Calculated properties

When monoclinic Ga$_{4}$TeSe$_{3}$ in P2/m, #10 is calculated with PET-OMAD-S+D3(BJ) (machine-learned potential), the lowest Γ-point phonon frequency excluding acoustic modes (imaginary reported as negative) is 20.74 cm^-1. We ran DFT-PBE on the (11$\bar{2}$0) face of trigonal Si$_{2}$CGe in P3m1, #156 (d$_{slab}$ = 5.1 Å) and found that its DOS near E$_{F}$ (about ±0.2 eV) is 0.458 states/eV per atom. We ran DFT (LDA) on a neutral H interstitial (H$_{i}$) in orthorhombic Sn$_{3}$SiO$_{8}$ in Cmmm, #65 (relative to the pure elements, supercell of 24 atoms) and found that its defect formation energy is 0.2 eV. When the (111) surface of L12 Ni3Fe in Pm-3m (8.2 Å film) is calculated with vdW-DF-cx (remark: doubtful: it includes the strain energy of another functional's geometry), the specific surface energy is 2.8 J/m2. We ran r2SCAN+D3(BJ) on As incorporated on the Se sublattice (As$_{Se}$) in hexagonal HfSSe in P$\bar{6}$m2, #187 (1 in every 8 substituted) (remark: doubtful) and found that its DOS near E$_{F}$ (about ±0.4 eV) is 0.230 states/eV per atom. When the (010) face of M'-type yttrium tantalate (d$_{slab}$ = 10.8 Å) is calculated with PW91, the electron affinity χ is 3.3 eV. We ran HSE06@PBE on the (001) face of B1 cesium chloride (d$_{slab}$ = 6.9 Å) and found that its computed band-gap energy is 5.9 eV. Experiment gives bulk CsCl (Pm-3m) a band gap of 8.3 eV. We ran GLLB-SC on orthorhombic PbSnS$_{2}$ in Amm2, #38 (remark: doubtful) and found that its computed lowest direct bandgap is 1.978 eV. We ran DFT-r2SCAN on AlGa3 in Pm-3m (remark: doubtful) and found that its mixing enthalpy (reference states: Al and Ga, both in space group Fm$\bar{3}$m) is 29.41 meV per atom. When a sheet of SnCuO2 in P4mm (3 layers) is calculated with rVV10, the avg. NN distance r$_{NN}$ is 2.042 Å and the thickness d from the bottommost to the topmost atom is 10.34 Å. We ran PBE+D3(BJ) on trigonal In$_{5}$GaTe$_{2}$Se$_{4}$ in P3m1, #156 and found that its cell length a is 4.094 Å and its c-axis length is 25.02 Å. When the (11-20) surface of SnGeSi in P3m1 (6.2 Å film, hydrogen-capped) is calculated with DFT-r2SCAN, the centre-to-centre vertical distance between the film's highest and lowest atoms other than hydrogen is 4.319 Å and the smallest separation between two non-hydrogen atoms is 2.386 Å. When a two-dimensional (2D) nanosheet of rhombohedral GeBiInTe$_{4}$ in R3m, #160 (2L) is calculated with DFT-HSE06 (remark: doubtful), the electron affinity χ is 4.5 eV. When the (110) face of chalcopyrite cadmium germanium arsenide (d$_{slab}$ = 8.4 Å) is calculated with DFT-PBEsol, the avg. NN distance r$_{NN}$ is 2.460 Å, the slab thickness between the outermost nuclei is 7.295 Å and the shortest interatomic contact is 2.340 Å. We ran PBE0@PBE on the (001) face of α-cristobalite germanium oxide in P4$_{1}$2$_{1}$2, #92 (d$_{slab}$ = 9.0 Å) and found that its electron affinity χ is 5.1 eV. When a neutral Cu interstitial (Cu$_{i}$) in marcasite iron disulphide (Fe-rich case, periodic cell with 24 atoms) is calculated with WC (remark: doubtful: it includes the strain energy of another functional's geometry), the defect formation energy is 3.0 eV. We ran optB88-vdW on SrZnOS in Cmcm and found that its formation enthalpy is -2.1 eV atom⁻¹. When the (100) face of monoclinic tungsten diphosphide in C2/m, #12 (d$_{slab}$ = 14.8 Å) is calculated with RPBE, the work function φ is 4.5 eV. We ran PBE+D3(BJ) on trigonal Pt$_{3}$S$_{2}$Se$_{4}$ in P3m1, #156 and found that its DOS near E$_{F}$ (about ±0.4 eV) is 0.220 states/eV per atom. We ran DFT-PBEsol on neutral S on the Pb site (S$_{Pb}$) in galena (lead sulphide) in Fm$\bar{3}$m, #225 (S-rich case, periodic cell with 32 atoms) and found that its defect formation energy is 1.7 eV. When the (11$\bar{2}$0) face of rhombohedral VNiF in R3m, #160 (d$_{slab}$ = 6.6 Å) is calculated with revPBE, the work function φ is 3.8 eV. When the (001) face of tetragonal ZrNi$_{4}$As$_{2}$ in P4$_{2}$/mnm, #136 (d$_{slab}$ = 7.4 Å) is calculated with DFT-r2SCAN (remark: doubtful: it includes the strain energy of another functional's geometry), the specific surface energy is 1.7 J/m2. When the (001) surface of SnC in Fm-3m (7.1 Å film) is calculated with DFT-PBEsol, the work function φ is 4.4 eV. When the (110) surface of TaW in Cmme (9.2 Å film) is calculated with DFT-r2SCAN, the specific surface energy is 3.3 J/m2. When GaAlBiAs in I212121 is calculated with DFT-r2SCAN (remark: doubtful: it includes the strain energy of another functional's geometry), the formation enthalpy is -0.2 eV atom⁻¹. We ran DFT-r2SCAN on monoclinic AlGaHfMoO$_{8}$ in Cm, #8 and found that its average electron effective mass is 2.01 m_e. When a two-dimensional (2D) nanosheet of monoclinic Bi$_{3}$SbTe$_{6}$ in Pm, #6 (1L) is calculated with PBE+D3(BJ), the cleavage energy is 0.5 J/m2. When a neutral Cu interstitial (Cu$_{i}$) in rhombohedral Ga$_{3}$Al$_{4}$P$_{7}$ in R3m, #160 (relative to the pure elements, supercell of 42 atoms) is calculated with PET-OMAD-S (machine-learned potential), the defect formation energy is 0.9 eV. When the (100) face of monoclinic MoReNi$_{4}$ in C2/m, #12 (d$_{slab}$ = 7.6 Å) is calculated with DFT-PBEsol, the work function φ is 4.7 eV. When tetragonal RhNiAs in P4/nmm, #129 is calculated with DFT-r2SCAN, the average volume per atom is 13 A^3/atom. Measurements on it find a volume of 13.05 Å³/atom (diffraction). We ran DFT-PBEsol on the (001) face of B1 strontia (d$_{slab}$ = 15.6 Å) and found that its E$_{vac}$ − E$_{VBM}$ is 3.7 eV. When a neutral Ge vacancy (V$_{Ge}$) in rhombohedral Sn$_{2}$GeSi in R3m, #160 (28 atoms per supercell) is calculated with SCAN, the DOS near E$_{F}$ (about ±0.4 eV) is 0.263 states/eV per atom.